First-principles data

DFT-r2SCAN run on monoclinic NdAl₃(BO₃)₄ (space group C2/c, no. 15), at 600 K finished: lattice thermal conductivity (a) = 4.3 W/(m K), lattice thermal conductivity (b) = 5.2 W/(m K), lattice thermal conductivity (c) = 3.1 W/(m K)
r2SCAN+U run on CoIrAsO₆ (space group P-31c, no. 163), at 600 K finished: lattice thermal conductivity = 4.6 W/(m K), isotopically pure lattice thermal conductivity = 4.7 W/(m K), lattice thermal conductivity in 100 nm grains = 3.5 W/(m K), lattice thermal diffusivity = 1.3 mm²/s, isochoric heat capacity = 3.64 MJ/(m³ K), heat capacity weighted anharmonic linewidth percent of frequency = 3.3
DFT-r2SCAN run on Dy₄B₆O₁₅ (space group C2/c, no. 15), at 600 K finished: lattice thermal conductivity (a) = 2.5 W/(m K), lattice thermal conductivity (b) = 2.9 W/(m K), lattice thermal conductivity (c) = 2.6 W/(m K)
DFT-r2SCAN run on tetragonal GeO₂, at 300 K finished: lattice thermal conductivity = 47 W/(m K), isotopically pure lattice thermal conductivity = 49 W/(m K), lattice thermal conductivity in 100 nm grains = 26 W/(m K), lattice thermal diffusivity = 15 mm²/s, isochoric heat capacity = 3.01 MJ/(m³ K), heat capacity weighted anharmonic linewidth percent of frequency = 0.85; vs experiment: GeO2 (P42/mnm): thermal conductivity 52.9 W/(m K) (film, 1100 nm, along c, 300 K, time-domain thermoreflectance)
DFT-r2SCAN run on Sr2RhO4 (space group I41/acd), at 300 K finished: lattice thermal conductivity (a) = 3.4 W/(m K), lattice thermal conductivity (b) = 3.4 W/(m K), lattice thermal conductivity (c) = 3.0 W/(m K)
r2SCAN+rVV10 run on BaCa2Te3 (space group P-3m1), at 300 K finished: lattice thermal conductivity (a) = 4.1 W/(m K), lattice thermal conductivity (b) = 4.1 W/(m K), lattice thermal conductivity (c) = 4.5 W/(m K)
DFT-r2SCAN run on yttrium aluminum garnet (Y₃Al₅O₁₂), at 600 K finished: lattice thermal conductivity = 5.1 W/(m K), isotopically pure lattice thermal conductivity = 5.1 W/(m K), lattice thermal conductivity in 100 nm grains = 3.5 W/(m K), lattice thermal diffusivity = 1.5 mm²/s, isochoric heat capacity = 3.45 MJ/(m³ K), heat capacity weighted anharmonic linewidth percent of frequency = 2.8
r2SCAN+U run on Mg30MnFeO32 (space group Pmmm), at 600 K finished: lattice thermal conductivity = 13 W/(m K), isotopically pure lattice thermal conductivity = 14 W/(m K), lattice thermal conductivity in 100 nm grains = 8.3 W/(m K), lattice thermal diffusivity = 3.3 mm²/s, isochoric heat capacity = 4.08 MJ/(m³ K), heat capacity weighted anharmonic linewidth percent of frequency = 2.3
r2SCAN+U run on Ba₂U₂O₇ (barium uranium oxide) (space group Imma, no. 74), at 300 K finished: lattice thermal conductivity = 1.6 W/(m K), isotopically pure lattice thermal conductivity = 1.6 W/(m K), lattice thermal conductivity in 100 nm grains = 1.5 W/(m K), lattice thermal diffusivity = 0.81 mm²/s, isochoric heat capacity = 2.03 MJ/(m³ K), heat capacity weighted anharmonic linewidth percent of frequency = 5.0
DFT-r2SCAN run on SiPN₃ (space group P2₁, no. 4), at 300 K finished: lattice thermal conductivity = 110 W/(m K), isotopically pure lattice thermal conductivity = 110 W/(m K), lattice thermal conductivity in 100 nm grains = 36 W/(m K), lattice thermal diffusivity = 58 mm²/s, isochoric heat capacity = 1.96 MJ/(m³ K), heat capacity weighted anharmonic linewidth percent of frequency = 0.33
r2SCAN+rVV10 run on Ba₂MnZrSe₅ (barium manganese zirconium selenide) (space group Cmc2₁, no. 36), at 300 K finished: lattice thermal conductivity (a) = 2.0 W/(m K), lattice thermal conductivity (b) = 0.80 W/(m K), lattice thermal conductivity (c) = 0.94 W/(m K)
r2SCAN+U run on Ca₂TaMoO₆ (calcium tantalum molybdenum oxide) (space group P2₁/c, no. 14), at 300 K finished: lattice thermal conductivity (a) = 6.5 W/(m K), lattice thermal conductivity (b) = 6.1 W/(m K), lattice thermal conductivity (c) = 6.5 W/(m K)
r2SCAN+U run on groutite (MnO(OH)), at 300 K finished: lattice thermal conductivity = 23 W/(m K), isotopically pure lattice thermal conductivity = 23 W/(m K), lattice thermal conductivity in 100 nm grains = 14 W/(m K), lattice thermal diffusivity = 8.1 mm²/s, isochoric heat capacity = 2.81 MJ/(m³ K), heat capacity weighted anharmonic linewidth percent of frequency = 1.4
r2SCAN+rVV10 run on ε-InSe, at 600 K finished: lattice thermal conductivity = 3.5 W/(m K), isotopically pure lattice thermal conductivity = 3.5 W/(m K), lattice thermal conductivity in 100 nm grains = 2.3 W/(m K), lattice thermal diffusivity = 2.5 mm²/s, isochoric heat capacity = 1.39 MJ/(m³ K), heat capacity weighted anharmonic linewidth percent of frequency = 2.3
r2SCAN+rVV10 run on DySBr (space group Pmmn), at 300 K finished: lattice thermal conductivity (a) = 5.1 W/(m K), lattice thermal conductivity (b) = 4.5 W/(m K), lattice thermal conductivity (c) = 0.55 W/(m K)
DFT-r2SCAN run on Ti₃Si (titanium silicide) (space group P4₂/n, no. 86), at 300 K (remark: metallic, and in good metals electrons carry most of the heat; the lattice part leaves out scattering by electrons, so may be too high) finished: lattice thermal conductivity = 8.5 W/(m K), isotopically pure lattice thermal conductivity = 8.7 W/(m K), lattice thermal conductivity in 100 nm grains = 4.9 W/(m K), lattice thermal diffusivity = 3.8 mm²/s, isochoric heat capacity = 2.26 MJ/(m³ K), heat capacity weighted anharmonic linewidth percent of frequency = 0.60
r2SCAN+rVV10 run on Na₄CdP₂ (sodium cadmium phosphide) (space group R-3m, no. 166), at 300 K finished: lattice thermal conductivity = 2.5 W/(m K), isotopically pure lattice thermal conductivity = 2.5 W/(m K), lattice thermal conductivity in 100 nm grains = 1.9 W/(m K), lattice thermal diffusivity = 1.7 mm²/s, isochoric heat capacity = 1.50 MJ/(m³ K), heat capacity weighted anharmonic linewidth percent of frequency = 3.5
DFT-r2SCAN run on Cu₂SiSe₃ (space group Cmc2₁, no. 36), at 300 K finished: lattice thermal conductivity = 4.2 W/(m K), isotopically pure lattice thermal conductivity = 4.3 W/(m K), lattice thermal conductivity in 100 nm grains = 1.8 W/(m K), lattice thermal diffusivity = 2.3 mm²/s, isochoric heat capacity = 1.85 MJ/(m³ K), heat capacity weighted anharmonic linewidth percent of frequency = 2.8
DFT-r2SCAN run on melilite-type Er₂Be₂GeO₇, at 600 K finished: lattice thermal conductivity (a) = 2.4 W/(m K), lattice thermal conductivity (b) = 2.4 W/(m K), lattice thermal conductivity (c) = 2.7 W/(m K)
DFT-r2SCAN run on CaTi(BO3)2 (space group R-3), at 600 K finished: lattice thermal conductivity (a) = 5.3 W/(m K), lattice thermal conductivity (b) = 5.3 W/(m K), lattice thermal conductivity (c) = 3.1 W/(m K)
DFT-r2SCAN run on TbPtSb (terbium platinum antimonide) (space group F-43m, no. 216), at 300 K finished: lattice thermal conductivity = 5.0 W/(m K), isotopically pure lattice thermal conductivity = 5.0 W/(m K), lattice thermal conductivity in 100 nm grains = 3.4 W/(m K), lattice thermal diffusivity = 3.0 mm²/s, isochoric heat capacity = 1.69 MJ/(m³ K), heat capacity weighted anharmonic linewidth percent of frequency = 0.99
DFT-r2SCAN run on Ag₂Ga₂Se₃S (space group C2, no. 5), at 300 K finished: lattice thermal conductivity (a) = 0.61 W/(m K), lattice thermal conductivity (b) = 0.63 W/(m K), lattice thermal conductivity (c) = 0.55 W/(m K)
r2SCAN+rVV10 run on RhSbSe₄ (space group C2/m, no. 12), at 600 K finished: lattice thermal conductivity = 7.5 W/(m K), isotopically pure lattice thermal conductivity = 7.6 W/(m K), lattice thermal conductivity in 100 nm grains = 4.9 W/(m K), lattice thermal diffusivity = 4.3 mm²/s, isochoric heat capacity = 1.73 MJ/(m³ K), heat capacity weighted anharmonic linewidth percent of frequency = 1.2
r2SCAN+rVV10 run on ScBr₃ (scandium bromide) (space group R-3, no. 148), at 600 K finished: lattice thermal conductivity = 0.90 W/(m K), isotopically pure lattice thermal conductivity = 0.90 W/(m K), lattice thermal conductivity in 100 nm grains = 0.81 W/(m K), lattice thermal diffusivity = 0.66 mm²/s, isochoric heat capacity = 1.37 MJ/(m³ K), heat capacity weighted anharmonic linewidth percent of frequency = 5.4